Simulation summary

[DFT-PBEsol] C3Si (Pmma), (001) plane strained biaxially by +3%: V/N = 8.3 Å3/atom
[SevenNet-l3i5 (machine-learned potential)] sodium monoxide (Na2O) (I41/amd): V/N = 15.9 Å3/atom; vs measured: Na2O (Fm-3m): volume = 14.25 Å³/atom (diffraction)
[DFT-PBEsol] Sr2HfTiO6 (P4/mmm): V/N = 12.8 Å3/atom
[SevenNet-l3i5 (machine-learned potential)] Zn4NiAgGa2 (P4/mmm): V/N = 15.3 Å3/atom
[DFT-PBEsol] SrAuBi (P63/mmc): V/N = 29.0 Å3/atom; vs measured: volume = 28.80 Å³/atom (diffraction)
[DFT-r2SCAN] ordered Cd0.4Hg0.6Te (I-4m2): V/N = 35.5 Å3/atom
[DFT-r2SCAN] Ba2ZnMoO6 (Fm-3m): V/N = 13.4 Å3/atom
[DFT-r2SCAN] Si8Ge3C3Sn2 (Pm): V/N = 17.9 Å3/atom
[DFT-r2SCAN] Nb3Al2 (P4/mbm), at 10 GPa: V/N = 16.2 Å3/atom
[SCAN] bismuth monotelluride (BiTe) (Fm-3m): V/N = 33.1 Å3/atom; vs measured: volume = 33.85 Å³/atom (diffraction)
[DFT-HSE06] Pt2NiAgAl6 (P3m1): V/N = 15.7 Å3/atom
[DFT (LDA)] elemental antimony (Sb) (R-3m): V/N = 31.1 Å3/atom; vs measured: Sb (Pm-3m): volume = 31.55 Å³/atom (diffraction)
[DFT-PBEsol] Ag2CrSe2F (Pmmn), AFM stacking of FM (010) layers: V/N = 17.6 Å3/atom
[SevenNet-l3i5 (machine-learned potential)] Ru6CoNi3 (P4mm): V/N = 12.9 Å3/atom
[PET-OMat-S (machine-learned potential)] Fe2Co2Pt5Au3 (Cm): V/N = 15.0 Å3/atom
[DFT-PBEsol] In2AlBN4 (R3m): V/N = 11.7 Å3/atom